At the PBEsol level, a Ge_{Ga} center in ordered Ga₀.₅Al₀.₅N (Pmn2₁) (1 out of 8) shows an a-axis length of 3.155 Å, a cell length b of 5.457 Å, a unit-cell parameter c of 5.126 Å, a doped-site bond distance d_avg, averaged over the 4 nearest neighbours of 1.914 Å and an atomic volume change ΔΩ/Ω_0 of 1.140 %.
According to PBEsol, W₂MoO₉ (P3̄m1) has an a-axis length of 5.377 Å, a unit-cell parameter c of 6.585 Å, a crystallographic density D_x of 6.119 g/cm³, an average nearest-neighbor distance ⟨d_NN⟩ of 1.899 Å and a mean nearest-neighbour (NN) distance of tungsten for a coordination number of 6 of 1.904 Å.
At the PBEsol level, Al substituting for Ge (site 2 of 2) in Ge3N4 (P31c) (1 in 12) shows an a-axis length of 8.255 Å, a unit-cell parameter c of 5.934 Å, a doped-site bond distance d_avg, averaged over the 4 nearest neighbours of 1.855 Å and an atomic volume change ΔΩ/Ω_0 of 0.323 %.
According to r2SCAN, a P_{Sn} center (3-fold site) in Ge₂Si₃C₃Sn₂ (P3m1) (1 out of 6) has an a-axis length of 3.576 Å, a unit-cell parameter c of 14.74 Å, a doped-site bond distance d_avg, averaged over the 3 nearest neighbours of 1.861 Å and an atomic volume change ΔΩ/Ω_0 of -2.713 %.
According to PBEsol, an As_{S} center (next to 4 Cd and 2 Sn) in Cd₃SnS₄ (Cmmm) (x_As = 25%) has an a-axis length of 7.764 Å, a cell length b of 10.94 Å, a unit-cell parameter c of 3.884 Å, a doped-site bond distance d_avg, averaged over the 6 nearest neighbours of 2.730 Å and an atomic volume change ΔΩ/Ω_0 of 0.604 %.
According to PBEsol, Te₄Se₅ (P1) has an a-axis length of 6.868 Å, a cell length b of 6.896 Å and a unit-cell parameter c of 6.918 Å.
At the PBE level, a Se_{S} center in S (P3₂21) (1 out of 27) shows an a-axis length of 5.174 Å, a unit-cell parameter c of 4.427 Å, a doped-site bond distance d_avg, averaged over the 2 nearest neighbours of 2.231 Å and an atomic volume change ΔΩ/Ω_0 of -0.024 %.
According to PBEsol, a Ga_{Cd} center in ordered Cd₀.₅Zn₀.₅S (P3m1) (1 out of 9) has an a-axis length of 3.933 Å, a unit-cell parameter c of 6.523 Å, a doped-site bond distance d_avg, averaged over the 4 nearest neighbours of 2.370 Å and an atomic volume change ΔΩ/Ω_0 of -0.341 %.
At the PBEsol level, CdSnO₃ (C2/m) shows an a-axis length of 11.98 Å, a cell length b of 3.257 Å and a unit-cell parameter c of 7.339 Å.
At the PBE level, SrI₂ (Pnma) shows an a-axis length of 12.57 Å, a cell length b of 5.035 Å and a unit-cell parameter c of 8.511 Å. In the lab, it shows a = 12.328, b = 4.92, c = 8.384 Å (diffraction, on the paper's own axes).
At the PBE level, ordered LiCl₀.₅I₀.₅ (R3̄m) shows an a-axis length of 3.987 Å and a unit-cell parameter c of 19.35 Å.
According to PBE+D3(BJ), an As_{S} center (site 2 of 2) in ordered InSe₀.₅S₀.₅ (R3m) (1 out of 8) has an a-axis length of 3.993 Å, a unit-cell parameter c of 48.28 Å, a doped-site bond distance d_avg, averaged over the 3 nearest neighbours of 2.605 Å and an atomic volume change ΔΩ/Ω_0 of 0.167 %.
According to PBEsol, ordered Sn₀.₅Ge₀.₅Si₂N₄ (Pm) has an a-axis length of 7.895 Å, a cell length b of 3.019 Å and a unit-cell parameter c of 7.924 Å.
At the r2SCAN level, Sr substituting for K in KRbH2 (P4/mmm) (1 in 8) shows an a-axis length of 4.129 Å, a unit-cell parameter c of 5.853 Å, a doped-site bond distance d_avg, averaged over the 6 nearest neighbours of 2.568 Å and an atomic volume change ΔΩ/Ω_0 of -0.027 %.
According to PBEsol, a vanadium dopant on a Ti site in ZrTiInC (P6̄m2) (x_V = 25%) has an a-axis length of 3.211 Å, a unit-cell parameter c of 14.39 Å, a doped-site bond distance d_avg, averaged over the 3 nearest neighbours of 2.081 Å and an atomic volume change ΔΩ/Ω_0 of -1.392 %.
According to LDA, double perovskite Ba₂LiOsO₆ has an a-axis length of 7.979 Å. In the lab, it shows a = 8.079 Å (10 K, time-of-flight neutron powder diffraction).
According to PBE, a S_{I} center in tetragonal scheelite KO₄I (1 out of 4) has an a-axis length of 5.797 Å, a unit-cell parameter c of 13.21 Å, a doped-site bond distance d_avg, averaged over the 4 nearest neighbours of 1.495 Å and an atomic volume change ΔΩ/Ω_0 of -1.994 %.
According to PBE, ordered Hf₀.₅Zr₀.₅SiS (P4mm) has an a-axis length of 3.536 Å, a unit-cell parameter c of 8.138 Å, a crystallographic density D_x of 6.364 g/cm³, an average nearest-neighbor distance ⟨d_NN⟩ of 2.607 Å and a mean nearest-neighbour (NN) distance of sulfur for a coordination number of 5 of 2.703 Å.
At the r2SCAN level, an O_{C} center (site 1 of 2) in HfTa₂C₃ (C2/m) (1 out of 15) shows an a-axis length of 5.520 Å, a cell length b of 9.608 Å, a unit-cell parameter c of 3.199 Å, a doped-site bond distance d_avg, averaged over the 6 nearest neighbours of 2.358 Å and an atomic volume change ΔΩ/Ω_0 of 0.160 %.
According to PBE+D3(BJ), TaNbS2Se2 (P-6m2) has an a-axis length of 3.364 Å and a unit-cell parameter c of 12.26 Å.
According to PBEsol, a Cl_{O} center (next to 1 Al, 1 Cu and 2 In) in ordered CuIn₀.₅Al₀.₅O₂ (C2/m) (x_Cl = 6.25%) has an a-axis length of 11.54 Å, a cell length b of 3.044 Å, a unit-cell parameter c of 5.567 Å, a doped-site bond distance d_avg, averaged over the 4 nearest neighbours of 2.547 Å and an atomic volume change ΔΩ/Ω_0 of 3.075 %.
At the rev-vdW-DF2 level, Li substituting for Cd in CdGe2SiTe5 (P3m1) (1 in 4) shows an a-axis length of 4.130 Å, a unit-cell parameter c of 16.25 Å, a doped-site bond distance d_avg, averaged over the 6 nearest neighbours of 2.881 Å and an atomic volume change ΔΩ/Ω_0 of -1.460 %.
According to PBE, IrPtNi₂Si₄ (Pm) ((100) biaxial strain ε_∥ = -1%, ordered-cell indexing) has an a-axis length of 5.384 Å, a cell length b of 3.459 Å and a unit-cell parameter c of 5.816 Å.
At the PBEsol level, Ca₃NiTiO₆ (R3̄c) shows an a-axis length of 9.210 Å, a unit-cell parameter c of 10.50 Å, a crystallographic density D_x of 4.170 g/cm³, an average nearest-neighbor distance ⟨d_NN⟩ of 2.061 Å and a mean nearest-neighbour (NN) distance of nickel for a coordination number of 6 of 2.139 Å.